First-principles data

At the r²SCAN+rVV10 level, Pb3TlS3F [R3m] shows a calculated smallest direct band-gap energy Eg,dir of 0.78 eV.
At the r²SCAN+rVV10 level, BeSbBr4 [P-42c] shows a calculated bandgap of 0.0 eV.
According to r²SCAN, averaged at 300 K, ZnBaO2 [P3_121] has an average hole effective mass of 4.04 m₀.
At the r²SCAN+rVV10 level, WMgO4 [Pbcn] shows a density ρ of 7.18 g/cm^3, an energy above the convex hull of competing phases of 59 meV atom⁻¹ and an E_coh per atom of 6.24 eV atom⁻¹. In experiments on WMgO4 (P2/c), the density is 6.89 g/cm³.
At the HSE06 hybrid DFT level, Ag2Te [P21/c] shows a formation energy from the elements of -0.2 eV atom⁻¹. In experiments on it, the formation enthalpy is -36 kJ/mol (monoclinic, 298 K).
According to r²SCAN+rVV10, Au3BaK2Sb3 [P6_3/mcm] has a formation energy from the elements of -0.6 eV atom⁻¹.
At the r2SCAN meta-GGA level, beta-Tl2TeO3 shows a calculated bandgap of 2.8 eV.
At the HSE06 hybrid DFT level, P-WCu2S4 shows a calculated bandgap of 2.2 eV. Measurements on WCu2S4 (I-42m) find an optical gap of 2.1 eV (roughly, at an unstated temperature, by diffuse reflectance, on a powder).
According to r2SCAN meta-GGA, Zn5Ca [P6/mmm] has a plasma energy ħω_p (r2SCAN) of 6.30 eV, a ρ(300 K) for 8 nm × 8 nm wire from r2SCAN of 17.4 μΩ cm, a Ziman resistivity ρe-ph at T = 77 K (r²SCAN) of 2.24 μΩ cm, a temperature coefficient of the phonon-limited resistivity at room temperature in r2SCAN of 0.35 % per K, a Drude relaxation time at room temperature (r2SCAN) of 10.1 fs and an electrical resistivity anisotropy ratio (max/min) of 1.52.
According to r2SCAN meta-GGA, Y20Al19B18 [P-3m1] has a minimum optical vibrational frequency of 32 cm-1, a highest zone-centre vibrational wavenumber excluding the longitudinal-optical (LO) shift of 713 cm-1 and a root mean square phonon frequency ω_rms of 344 cm-1.
According to r2SCAN meta-GGA, ScCuZn2 [Fm-3m] has an average volume per atom of 15 Å^3/atom.
At the r2SCAN meta-GGA level, VCs2OCl5 [I4mm] shows an average volume per atom of 29 Å^3/atom.
At the GGA-PBEsol level, AlPt5P [P4/mmm] shows a room-temperature resistivity of 20 μΩ cm.
According to r2SCAN meta-GGA, CuSbSe2 [P3m1] has a density ρ of 6.06 g/cm^3, an energy above the convex hull of competing phases of 50 meV atom⁻¹ and an E_coh per atom of 3.07 eV atom⁻¹.
According to GGA-PBEsol, TaZrLaO6 [P321] has an average volume per atom of 14 Å^3/atom.
According to r²SCAN with independent particles and HSE06's gap, where absorption reaches 1 per μm, TiHg3GeF10 [P2_1] (remark: by direct transitions alone, 0.07 eV above the indirect gap) has an optical absorption edge taken at α = 1 μm⁻¹ of 3.43 eV.
According to GGA-PBE, TcScB2 [Amm2] has a density ρ of 6.20 g/cm^3, an energy above the convex hull of competing phases of -3 meV atom⁻¹, an E_coh per atom of 6.54 eV atom⁻¹ and a Fermi-level density of states of 0.02 per eV per atom.
At the r²SCAN+rVV10 level, CoHf5LuTe2 [Amm2] shows a formation energy from the elements of -0.5 eV atom⁻¹.
At the r²SCAN+rVV10 level, Cu2ScSi2 [I4/mmm] shows a ν_NQR of the highest-frequency ⁴⁵Sc line of 1.24 MHz.
According to r²SCAN with the coupling to phonons, Ga2AuLi2 [R-3m] has a linear specific heat coefficient at the r2SCAN level of 2.91 mJ/(mol K²).
At the r2SCAN meta-GGA level, Zr3Sc2S7 [P-1] shows a calculated bandgap of 0.0 eV.
At the HSE06 hybrid DFT level, MoWTl4O8 [P1] shows a calculated smallest direct band-gap energy Eg,dir of 4.21 eV and a calculated Eg (with SOC) of 3.79 eV.
According to r²SCAN+D4, BiBrCl2 [Immm] has a net magnetic moment μ of 0.0 μ_B/atom.
According to r²SCAN+rVV10, Na5AuSe12 [P21] has a formation energy from the elements of -0.6 eV atom⁻¹.
According to r2SCAN meta-GGA, AlZnRbP2 [I-4m2] has a density ρ of 3.47 g/cm^3, an energy above the convex hull of competing phases of -18 meV atom⁻¹ and an E_coh per atom of 3.16 eV atom⁻¹.
At the the Bethe-Salpeter equation (on r²SCAN's bands) level, PSI [P21/c] shows a BSE binding energy of the lowest singlet exciton of 0.282 eV, a first bright exciton energy above S1 of 74 meV and a singlet–triplet exchange splitting of the lowest exciton of 189.8 meV.
At the r²SCAN+rVV10, averaged at 300 K level, CdPbI4 [C2/m] shows an average hole effective mass of 0.94 m₀.
According to r²SCAN+rVV10, Pb2Bi2HgTe5 [R-3m] has a net magnetic moment μ of 0.0 μ_B/atom.
According to r²SCAN+rVV10, Al9BAsN9 [P3m1] has an average volume per atom of 11 Å^3/atom.
According to r²SCAN+rVV10, AlGaMgSe4 [I-4] has a total (electronic + ionic) dielectric constant of 8.
At the r²SCAN+rVV10 with independent particles and HSE06's gap, where absorption reaches 1 per μm level, Ag3Cs2I7 [Pm] (remark: 0.41 eV above the gap) shows an optical absorption edge taken at α = 1 μm⁻¹ of 2.13 eV.
At the r²SCAN with the coupling to phonons level, rock-salt InTe shows a linear specific heat coefficient at the r2SCAN level of 3.70 mJ/(mol K²).